Q: What does PBE+U give for Cu1 Se2 Tl1 (I-42d) (under biaxial strain of +1.5% in the (001) plane)?
A: The energy relative to the unstrained structure is 1.772 meV per atom and the average in-plane normal stress (+ tensile, − compressive) is 0.703 GPa.

Task: estimate the HSE06 result for Ag1 O3 Ta1 (R-3c) ([0001] axis strained by +1.5%, remaining dimensions unchanged).
Answer: calculated VBM–CBM gap 3.16 eV

Task: estimate the SevenNet-0 (machine-learned potential) result for C4 Hf3 V1 (Pm-3m).
Answer: average volume per atom 11.8 Å³ per atom

Task: estimate the MACE-MPA-0 (machine-learned potential) result for W4FeNiB4 (C2/m) (+1.5% biaxial strain in the (100) plane).
Answer: energy relative to the unstrained structure 9.301 meV per atom and average in-plane normal stress (+ tensile, − compressive) 9.301 GPa

Task: estimate the LDA result for Ag1 Pd1 Ti2 (Pmm2) (remark: doubtful: it includes the strain energy of another functional's geometry).
Answer: formation energy per atom -0.27 eV/atom

Task: estimate the r2SCAN result for BaMn2Ge2O8 (P-1).
Answer: net magnetization 0.61 μB per atom

Q: What does PBE give for YInAlN3 (I4mm) (at 2.5 GPa)?
A: The calculated min. direct gap is 1.082 eV.

Task: estimate the LDA result for a nanosheet of ordered Hf0.5Zr0.5Se2 (uniaxial strain of +2% parallel to the shortest primitive vector).
Answer: lowest Γ-point phonon frequency excluding acoustic modes (imaginary reported as negative) 50.75 1/cm

Task: estimate the PBEsol result for ordered Ge0.75Si0.25 (R-3m) (under biaxial strain of +1% in the (0001) plane).
Answer: strain along the (0001) plane normal -0.383 %

Task: estimate the PBE result for N2 Ru1 Ta1 (P-6) (P = 1.5 GPa).
Answer: lattice parameter along the a axis 5.159 Å, c 5.762 Å, mass density 11.63 g/cm^3, nearest-neighbor distance averaged over all atoms 2.038 Å, min. Ta–1NN distance 2.145 Å and maximum distance from Ta to its first-shell neighbors 2.170 Å

Q: What does LDA (VWN) give for hcp Cu (P63/mmc) (-0.8% biaxial strain in the (0001) plane)?
A: The electronic DOS in a window of about ±0.2 eV centered on the Fermi energy is 0.322 states/eV per atom and the average electron speed at the Fermi level is 10.07 10⁵ m/s.

Q: What does LDA give for NbWCN (Pmm2)?
A: The electronic DOS in a window of about ±0.2 eV centered on the Fermi energy is 0.119 states/eV per atom.

Q: What does r2SCAN give for ordered Mg0.5Zn0.5Sn2O5 (Amm2) (+2% biaxial (001) strain at constant perpendicular cell length)?
A: The nearest-neighbor distance averaged over all atoms is 2.032 Å, the min. Zn–1NN distance is 1.965 Å and the maximum distance from Zn to its first-shell neighbors is 2.392 Å.

Q: What does PBE+D3(BJ) give for Al2SeS (P-6m2)?
A: The elastic stiffness coefficient c13 is 9.65 GPa, the elastic stiffness coefficient c33 is 37.76 GPa, the elastic stiffness coefficient c44 is 8.94 GPa and the ν (Hill average) is 0.249.

Task: estimate the PBE result for Cd1 Pb1 Sb2 (P-4m2) (P = 2 GPa) (remark: doubtful).
Answer: electronic DOS in a window of about ±0.2 eV centered on the Fermi energy 0.187 states/eV per atom

Q: What does LDA give for Ta2NbC3 (Ima2) (on the lattice of Ta2NbN3)?
A: The nearest-neighbor distance averaged over all atoms is 2.100 Å and the mean distance d_avg of the 5 nearest atoms from the C site is 2.119 Å.

Task: estimate the HSE06 result for Cu2O (R-3m).
Answer: calculated min. direct gap 2.655 eV
Measurements on Cu2O (cuprite, Pn-3m) find a band gap of 2.17 eV.

Q: What does PBEsol give for Al1 Ir1 (P63/mmc)?
A: The calculated VBM–CBM gap is 0.00 eV.

Task: estimate the PBEsol result for fluorite-type NiSi2.
Answer: formation energy per atom -0.45 eV/atom
Measurements on it find a formation enthalpy of -87 kJ/mol.

Task: estimate the r2SCAN result for a sheet of NbSSe (+1% biaxial strain in its plane).
Answer: lowest Γ-point phonon frequency excluding acoustic modes (imaginary reported as negative) 154.7 1/cm

Q: What does r2SCAN give for rock salt InSb?
A: The average volume per atom is 28.2 Å³ per atom.
In experiments on InSb (F-43m), the volume is 34.12 Å³/atom (diffraction).

Q: What does PBE+D3(BJ) give for Se4 Sn1 Zr1 (P2/m)?
A: The bulk modulus K is 35 GPa.

Q: What does PBE give for Au1 Cu1 O1 (Cmme) (remark: doubtful)?
A: The lattice constant b is 6.984 Å and the mean distance d_avg of the 2 nearest atoms from the Au site is 2.099 Å.

Task: estimate the PET-OMat-S+D3(BJ) (machine-learned potential) result for Bi1 Sb1 Te3 (R3m) (+2.25% axial strain in the [1-100] direction).
Answer: energy relative to the unstrained structure 1.909 meV per atom and axial stress under uniaxial loading (tensile positive) 0.823 GPa